crystal	space group	theory	calculated band-gap energy [eV]	observed
YCdSi	I4/mmm	DFT (r2SCAN)	0.00	-
tetragonal Cs2AgBiBr6	I4/m	hybrid DFT (HSE06)	2.18	band gap 1.97 eV (tetragonal double perovskite, 25 K, optical absorption)
orthorhombic Mg3Pd2AuH3	Pmmm	DFT (r2SCAN)	0.00	-
YbAlSi	Cmcm	DFT (r2SCAN)	0.00	-
KTi3NbO9	Pmn21	hybrid DFT (HSE06)	4.16	-
LiTl2InF6	Fm-3m	hybrid DFT (HSE06)	5.28	-
rhombohedral Li2Sn2Te3	R-3m	hybrid DFT (HSE06)	1.03	-
Sc2(SO4)3	R-3c	hybrid DFT (HSE06)	6.60	-
rhombohedral AgInSe2	R-3m	DFT (r2SCAN)	0.00	AgInSe2 (chalcopyrite, I-42d): band gap 1.24 eV (direct)
TiPd2	I4/mmm	DFT (r2SCAN)	0.00	-
monoclinic NbSbO4	Cc	hybrid DFT (HSE06)	3.66	NbSbO4 (Pna21): band gap 3.12 eV (powder)
tetragonal Li2BaAs2	I4/mmm	hybrid DFT (HSE06)	0.62	-
Si2ClF3	Cm	hybrid DFT (HSE06)	3.02	-
Na2PbMgO4	P2/m	hybrid DFT (HSE06)	2.73	-
orthorhombic K2SO4	Fddd	hybrid DFT (HSE06)	6.81	-
triclinic Mg(ClO2)2	P-1	hybrid DFT (HSE06)	4.21	-
LiCa2BiSe4	Pm	hybrid DFT (HSE06)	2.04	-
Al(HF2)F2	Cccm	DFT (r2SCAN)	8.78	-
monoclinic NbO2(ClO2)	P2_1	hybrid DFT (HSE06)	3.54	-
LaCoC	P42/mmc	r²SCAN+rVV10	0.00	-
rhombohedral Cs4HgP2	R-3m	DFT (r2SCAN)	1.04	-
rhombohedral Pb2ZrTiO6	R3	hybrid DFT (HSE06)	3.66	-
orthorhombic Bi(NH2)S	Immm	G0W0 with spin-orbit coupling	1.19	-
Tl3SbS3	R3m	hybrid DFT (HSE06)	1.93	band gap 1.48 eV (direct)
monoclinic Na2Cu2ZrS4	C2/m	hybrid DFT (HSE06)	0.68	-
tetragonal Rb4(N3)3I	I4/mmm	hybrid DFT (HSE06)	5.24	-
BaGeO3	P-1	r²SCAN+rVV10	4.11	-
orthorhombic ZnInPS	Pmn2_1	hybrid DFT (HSE06)	1.78	-
tetragonal HgZnI4	P-4m2	rev-vdW-DF2	1.41	-
monoclinic RbTl3Cr2O8	P2_1/m	hybrid DFT (HSE06)	3.22	-
cubic Na4IBr3	Pm-3m	DFT (r2SCAN)	4.77	-
orthorhombic Zn4Se2I3Br	Pmm2	HSE06+D3	2.96	-